{"formula": "Bi3SbO4F4", "sg": "Cm, no. 8", "xc": "rVV10", "calculated band gap [eV]": 2.97}
{"formula": "CuAu2AsTe4", "sg": "I-42m, no. 121", "xc": "PBEsol", "calculated band gap [eV]": 0.00}
{"formula": "Ba2AuSb", "sg": "R-3m, no. 166", "xc": "HSE06", "calculated band gap [eV]": 0.98}
{"formula": "GaAl3N4", "sg": "Cm", "case": "-1.5% biaxial strain in the (001) plane", "xc": "ωB97X", "calculated band gap [eV]": 10.28, "lab value": "Al0.75Ga0.25N (alloy, wurtzite, P63mc): band gap 5.25 eV (film, 300 K, deep-UV photoluminescence)"}
{"formula": "MgCd4S5", "sg": "I-4m2, no. 119", "xc": "HSE06", "calculated band gap [eV]": 2.45}
{"formula": "Zr2S", "sg": "P63/mmc, no. 194", "xc": "HSE06", "calculated band gap [eV]": 0.00}
{"formula": "CsClF6", "sg": "R-3m, no. 166", "case": "-2% axial strain in the [11-20] direction", "xc": "SCAN+rVV10", "calculated band gap [eV]": 3.40}
{"formula": "cubic Pt3Al", "case": "(110) in-plane biaxial strain of +1.6%", "xc": "LDA", "calculated band gap [eV]": 0.00}